With PBE, we obtain for Ti₂NBr (P-6m2, no. 187) an energy of formation of -0.83 eV/atom.
Calculations on ordered Na₀.₅Li₀.₅BaAs (P-62m, no. 189) with PBE yield a lattice constant a of 8.037 Å, a lattice constant c of 9.483 Å, a density of 4.268 g/cm³, a mean distance to the nearest neighbour of 3.116 Å, a shortest distance from Na to its first shell of neighbours of 3.108 Å and a longest distance from Na to its first shell of neighbours of 3.790 Å.
Calculations on AlBNAs (P-6m2, no. 187) (+0.5% biaxial strain in the (0001) plane) with LDA (VWN) (remark: doubtful) yield a hole mass (harmonic mean over directions) of 0.952 m_e.
With PBE, we obtain for B2 CuSc (Pm-3m, no. 221) an elastic constant C44 of 48.61 GPa, a Poisson's ratio (Hill average) of 0.303, a longitudinal speed of sound in a polycrystal of 5.232 km/s, a transverse speed of sound in a polycrystal of 2.781 km/s and an elastic Debye temperature of 357.8 K.
With PBEsol, we obtain for half-Heusler MnIrSb (+2.4% uniaxial strain along [001]) a calculated band gap of 0.00 eV.
When NbB2 (P6/mmm) is measured, the band gap is 0 eV (a metal, no gap). Calculations on AlB2-type NbB2 (P6/mmm) with AM05 yield a calculated band gap of 0.00 eV.
Experiment gives unstrained Sr2SnO4 (Cmce) an optical gap of 4.6 eV (roughly, at an unstated temperature, by optical absorption). With B3LYP, we obtain for Ruddlesden-Popper Sr2SnO4 (I4/mmm) (-2% biaxial strain in the (100) plane) a calculated band gap of 5.20 eV.
Calculations on W3Mo5 (C2) (+1.2% biaxial strain in the (001) plane) with EAM (force field) yield a volume of 16.0 Å³/atom.
Calculations on the scandium indium nitride Sc₂InN₃ (P-3m1, no. 164) with r2SCAN (remark: doubtful: it includes the strain energy of another functional's geometry) yield an energy of formation of -1.44 eV/atom.
Calculations on Co₅PdNi intermetallic (Cm, no. 8) (-2% biaxial strain in the (001) plane) with PBE yield a longest distance from Pd to its first shell of neighbours of 2.630 Å and a strain normal to the (001) plane of 2.303 %.
With optB88-vdW, we obtain for ordered Hf₀.₂₅Zr₀.₇₅Si₂ (Amm2, no. 38) (on the lattice of HfTi3Si8) a density of states within about 0.4 eV of the Fermi level of 0.215 states/eV per atom.
Calculations on the lutetium yttrium aluminum oxide LuYAl₂O₆ (R32, no. 155) (-2% biaxial strain in the (0001) plane) with PBE yield a strain normal to the (0001) plane of 1.042 %.
Calculations on the lutetium scandium oxide LuScO₃ (P3m1, no. 156) with PBEsol yield a mean electron mass of 0.98 m_e.
Calculations on HgMg3S2Se2 (P3m1) with WC yield a volume of 25.1 Å³/atom.
With PBE, we obtain for the iridium oxide Ir₂O₃ (Pnma, no. 62) a density of states within about 0.4 eV of the Fermi level of 0.868 states/eV per atom.
Calculations on the mercury aluminum sulfide Hg₃Al₂S₆ (R3, no. 146) with PBE yield a mean electron mass of 0.20 m_e.
Calculations on MnFeGa2F10 (C2/m) (+1.5% biaxial strain in the (001) plane) with MACE-MPA-0 (machine-learned potential) yield a volume of 13.8 Å³/atom.
Calculations on the tantalum niobium nitride TaNb₅N₆ (P-6m2, no. 187) (+2.4% biaxial strain in the (0001) plane) with PW91 yield a density of states within about 0.4 eV of the Fermi level of 0.248 states/eV per atom.
In experiments on Si (Fd-3m), the bulk modulus is 98 GPa (isothermal). With PBE, we obtain for hexagonal diamond Si (P63/mmc) a bulk modulus of 89 GPa.
With PBE, we obtain for NbHf₃C₂N₂ (Cm, no. 8) (-3% uniaxial strain along [001]) a longest distance from Nb to its first shell of neighbours of 2.333 Å and a mean transverse strain of 0.755 %.
With HSE06, we obtain for ordered In₀.₈₇₅Al₀.₁₂₅N (P-42m, no. 111) a calculated smallest direct gap of 0.957 eV.
Calculations on the lead mercury zinc telluride PbHg₂ZnTe₄ (Amm2, no. 38) with MACE-MPA-0 (machine-learned potential) yield a highest zone-centre vibration of the computed cell of 146.7 cm⁻¹ and an energy relative to the Pmm2 order of 17.19 meV/atom.
With PBEsol, we obtain for InGa2N3 (Cm) (-3% biaxial strain in the (001) plane, other dimensions held) an energy relative to the unstrained cell of 30.88 meV/atom and a mean in-plane stress, positive in tension of -13.16 GPa.
Calculations on FeCoPtNi intermetallic (Pmmm, no. 47) (+5.4% shear strain between [001] and [010]) with PBE yield a density of states within about 0.2 eV of the Fermi level of 0.698 states/eV per atom, a spin polarisation near the Fermi level of -46.03 % and a largest spin moment on one atom of 2.874 μB.